DFT results

calcium metavanadate (C2/m) | r2SCAN+D3 (remark: of the electrons alone, at long wavelengths) | refraction index: 1.97 | birefringence Δn: 0.243
B20 chromium monosilicide | MS2 | V/N: 12 Å³ per atom [lab value: volume 12.33 Å³/atom (diffraction)]
NaSc(SeO₃)₂ (Pnma) | PBE | unit-cell parameter a: 13.023 angstrom | unit-cell parameter b: 5.564 angstrom | c: 8.333 angstrom [lab value: a = 12.807, b = 5.465, c = 8.141 Å (298 K, diffraction, on the paper's own axes)]
rock-salt LiCl (Fm-3m) | r2SCAN0 | Γ-point TO mode frequency: 194 cm^-1 [lab value: zone-centre TO phonon 191 cm⁻¹ (infrared reflectivity oscillator fit)]
Ag2VI3O11 (Pbca) | revPBE+D3 | enthalpy of formation: -0.6 eV per atom
Tl₂SnS₃ (C2/m), based on the r²SCAN-rVV10 crystal structure | DD-RSH-CAM with spin-orbit coupling | calculated band gap Eg: 1.4 eV [lab value: band gap 1.44 eV (monoclinic)]
monoclinic CuF2 (P21/c) | PET-OMat (a learned potential that was trained on PBE), at its own relaxed structure and not DFT's | V/N: 12 Å³ per atom [lab value: volume 11.57 Å³/atom (diffraction)]
Ag₂GeS₃ (Cmc2₁) | vdW-DF3-opt2 | unit-cell parameter a: 11.735 angstrom | unit-cell parameter b: 7.003 angstrom | c: 6.499 angstrom [lab value: a = 11.791, b = 7.079, c = 6.344 Å (diffraction, on the paper's own axes)]
orthorhombic cesium lead tribromide | HSE06+D3 | shear modulus of a randomly oriented polycrystal: 6.82 GPa | orientation-averaged Young's modulus: 18.3 GPa | polycrystalline Poisson's ratio ν: 0.339 | elastic constant C11: 31.4 GPa | elastic constant C12: 14.0 GPa | elastic constant C13: 18.1 GPa [lab value: Young's modulus 15.8 GPa]
NbAu₂ (P6/mmm) | PBE+D3 | V/N: 17 Å³ per atom [lab value: volume 16.69 Å³/atom (diffraction)]
B1 zirconium monocarbide | PBE+D3 | bulk modulus K: 233 GPa [lab value: bulk modulus 220 GPa (single crystal, 298 K)]
wurtzite CdSe (P63mc) | HSE06+D3 | bulk modulus K: 56 GPa [lab value: bulk modulus 55 GPa]
wulfenite (PbMoO4) (I41/a) | PBEsol | unit-cell parameter a: 5.428 angstrom | c: 11.986 angstrom [lab value: a = 5.435, c = 12.11 Å (wulfenite)]
PrPt2 (Fd-3m) | r2SCAN-L | unit-cell parameter a: 7.839 angstrom [lab value: a = 7.709 Å]
orthorhombic silver(I) chromate | HSEsol | unit-cell parameter a: 10.007 angstrom | unit-cell parameter b: 6.881 angstrom | c: 5.514 angstrom [lab value: a = 10.063, b = 7.029, c = 5.54 Å (on the paper's own axes)]
HgTe (F-43m) | PBEsol | Γ-point TO mode frequency: 109 cm^-1 [lab value: zone-centre TO phonon 118 cm⁻¹ (300 K)]
chernovite (yttrium arsenate) | vdW-DF2 | enthalpy of formation: -2.5 eV per atom
thallous chloride (Pm3̄m) | BLYP (remark: negative for an imaginary frequency, so the structure is unstable in this method; without LO-TO splitting) | top zone-centre optical mode: -38 cm^-1 [lab value: zone-centre TO phonon 63 cm⁻¹ (infrared reflectivity oscillator fit)]
orthorhombic dinickel silicide | BEEF-vdW | unit-cell parameter a: 5.036 angstrom | unit-cell parameter b: 3.746 angstrom | c: 7.097 angstrom [lab value: a = 4.992, b = 3.741, c = 7.061 Å (on the paper's own axes)]
spinel CoCr2O4 (Fd-3m) | revPBE+D3 (remark: D3 may have made this false) | unit-cell parameter a: 8.304 angstrom [lab value: a = 8.34 Å (H1_1 (spinel type), diffraction)]
rock-salt potassium fluoride, based on the r2SCAN crystal structure | LAK | calculated band gap Eg: 6.6 eV [lab value: band gap 10.7 eV (rocksalt)]
Cs₂W₃O₉(TeO₃) (P6₃) | r2SCAN+D3 (remark: of the electrons alone, at long wavelengths) | refraction index: 2.04 | birefringence Δn: 0.152
aluminum arsenide | PBEsol | ε_inf: 9.52 [lab value: electronic permittivity 8.16 (zincblende)]
cubic ferrosoferric oxide | optB86b-vdW | unit-cell parameter a: 8.322 angstrom [lab value: a = 8.396 Å (spinel, powder, crystallite size 95 nm, X-ray diffraction)]